Calculated properties

nickel trialuminide (P6_3/mmc, no. 194) | TM | average volume per atom: 14.0 Å³/atom
MgGe5O6 (P4mm), at 3 GPa | r²SCAN+rVV10 | average volume per atom: 13.2 Å³/atom
AlB2-type tungsten diboride | DFT (PBEsol) | average volume per atom: 8.7 Å³/atom [measured: volume 8.03 Å³/atom (diffraction)]
Ti2CoAl (I4/mmm) | EAM (force field) (remark: doubtful: it relaxed to a cell whose proportions differ from the given one's by over 8%) | average volume per atom: 15.7 Å³/atom
Sc2Te3 (Fddd), +1.5% biaxial strain in the (100) plane | DFT (PBEsol) | average volume per atom: 29.1 Å³/atom [measured: unstrained Sc2Te3 (Fddd): volume 29.41 Å³/atom (298 K, diffraction)]
ScZrP2 (R-3m), -2.4% uniaxial strain along [0001] | DFT (PBEsol) | average volume per atom: 17.8 Å³/atom
H4CrO2Cl2 (C2/m, no. 12), parallel magnetic moments | OFR2 (remark: doubtful: the cell isn't fully relaxed) | average volume per atom: 12.4 Å³/atom
ZnPb3Se2Te2 (Pmm2, no. 25) | DFT (PBEsol) (remark: doubtful: two programs disagree under PBEsol) | average volume per atom: 29.7 Å³/atom
ZnSnSi2O6 (R3, no. 146) | rev-vdW-DF2 | average volume per atom: 12.8 Å³/atom
AuAgRh8 (P2/m, no. 10) | HSE03 | average volume per atom: 14.3 Å³/atom
delta-molybdenum mononitride (P6_3mc, no. 186) | BEEF-vdW | average volume per atom: 10.2 Å³/atom [measured: volume 10.01 Å³/atom (diffraction)]
VGe2 (I4/mmm) | SCAN+rVV10 | average volume per atom: 14.2 Å³/atom
TiTa2NiAl8 (Fmmm), Fmmm order with 80% unlike pairs | DFT (r2SCAN) | average volume per atom: 15.3 Å³/atom
Li3Ag2Cu (Amm2), -2% biaxial strain in the (001) plane | r²SCAN+rVV10 | average volume per atom: 14.7 Å³/atom
In4Y (P2_1/m, no. 11) | DFT (r2SCAN) | average volume per atom: 25.0 Å³/atom
AgGaTe2 (R3m) | PET-OMAD-S (machine-learned potential) | average volume per atom: 30.7 Å³/atom [measured: AgGaTe2 (I-42d): volume 29.51 Å³/atom (diffraction)]
Ti (Pm-3n) | DFT (r2SCAN) | average volume per atom: 17.8 Å³/atom [measured: Ti (P63/mmc): volume 17.66 Å³/atom (diffraction)]
Fe5Ge (P-3m1, no. 164) | DFT (PBEsol) | average volume per atom: 11.3 Å³/atom
SiPd2 (I4/mmm, no. 139) | SCAN+rVV10 | average volume per atom: 13.7 Å³/atom [measured: SiPd2 (P-62m): volume 13.94 Å³/atom (diffraction)]
Co2Y2LaB2O3 (I4/mmm, no. 139) | DFT (PBEsol) | average volume per atom: 12.3 Å³/atom
Ru2Ir3Cr (Amm2, no. 38), uniaxial strain ε = -0.5% along [010] | DFT (r2SCAN) | average volume per atom: 13.5 Å³/atom
HgNi2Sc3 (P4/mmm, no. 123) | PET-OMat-S (machine-learned potential) | average volume per atom: 17.9 Å³/atom
ordered Ga0.25Sc0.75N (C2/m, no. 12) | SevenNet-l3i5 (machine-learned potential) | average volume per atom: 11.2 Å³/atom
AlGaBSb3 (Cc, no. 9), ordered, space group P1, 71% unlike pairs | PET-OMat-S (machine-learned potential) | average volume per atom: 25.7 Å³/atom